DFT results

When CdZnSb2P2 (space group Pm) (m/n superlattice, m = 2, n = 2) is calculated with MS0, the calculated band gap is 0.00 eV.

When t-lanthanum orthovanadate is calculated with B3PW91, the calculated band gap is 4.83 eV. Experiment gives LaVO4 (P21/c) an optical gap of 3.4 eV (roughly, from a Tauc plot that assumes an indirect gap, at room temperature, by diffuse reflectance, on a polycrystal).

We ran AM05 on CoMnSi (space group P63/mmc) and found that its calculated band gap is 0.00 eV.

We ran evGW0@PBEsol on tin(II) oxide (space group Pbcm) and found that its calculated band gap is 2.43 eV. As measured, SnO (P4/nmm) has a band gap of 0.7 eV.

We ran v2-sregTM on Pd3Cu3Co2 (space group Pmmm) (m/n superlattice, m = 1, n = 1) and found that its calculated band gap is 0.00 eV.

We ran HSE on ZnMgSe2 (space group P-421m) (m/n superlattice, m = 2, n = 2) and found that its calculated band gap is 3.06 eV.

We ran WC on ZrTiSi (space group P4/nmm) (1 + 1 superlattice) and found that its calculated band gap is 0.00 eV.

When ruthenia (space group Pa-3) is calculated with PBEsol+DMFT, the calculated band gap is 0.00 eV. When RuO2 (rutile, P42/mnm) is measured, the band gap is 0 eV (metallic, no gap).

When IrAlTa3Zr3 (space group R3) (m/n superlattice, m = 1, n = 1) is calculated with HSE03, the calculated band gap is 0.00 eV.

When Zn3NiCe2 (space group Pmm2) is calculated with GGA-PBEsol, the calculated band gap is 0.00 eV.

We ran HSE on TiCoSi (space group Pnma) and found that its calculated band gap is 0.00 eV.

We ran HSE on B2 PdCu (space group Pm-3m) and found that its calculated band gap is 0.00 eV. Measurements on it find a band gap of 0 eV (metallic, no gap).

We ran HSE06+D3(BJ) on HfWS4 (space group Cmm2) and found that its calculated band gap is 0.00 eV.

When a 2D sheet of Te2Se (bilayer, 180° twist, Te on top of Se) is calculated with LDA, the calculated band gap is 0.24 eV.

When InPdAu3 (space group P3m1) is calculated with r2SCAN+rVV10, the calculated band gap is 0.00 eV.

We ran HSE06+D3(BJ) on 1T-niobium(IV) telluride and found that its calculated band gap is 0.00 eV. In the lab, NbTe2 (phase not stated) shows a band gap of 0 eV (metallic, no gap).

We ran r²SCAN on AuPtBa2 (space group R3m) and found that its calculated band gap is 0.00 eV.

When VTaTi2N2 (space group P4mm) is calculated with HLE17, the calculated band gap is 0.00 eV.

When CdAgCsSe2 (space group I-4m2) is calculated with LDA, the calculated band gap is 0.56 eV.

When HfZrGe2 (space group P21/m) (4 + 4 superlattice) is calculated with HSE, the calculated band gap is 0.00 eV.

We ran GW (G0W0@PBEsol) on Pb2SeS (space group R-3m) (2 + 2 superlattice) and found that its calculated band gap is 0.76 eV. In experiments on PbS0.5Se0.5 (alloy, Fm-3m), the band gap is 0.33 eV (300 K).

When WMoN4 (space group P-6m2) (m/n superlattice, m = 1, n = 1) is calculated with GGA-PBEsol, the calculated band gap is 1.09 eV.

When NiIr2Si2 (space group P-3m1) is calculated with r2SCAN+rVV10, the calculated band gap is 0.00 eV.

We ran HSE on ZnSnTe2 (space group R-3m) (1 + 1 superlattice) and found that its calculated band gap is 0.00 eV.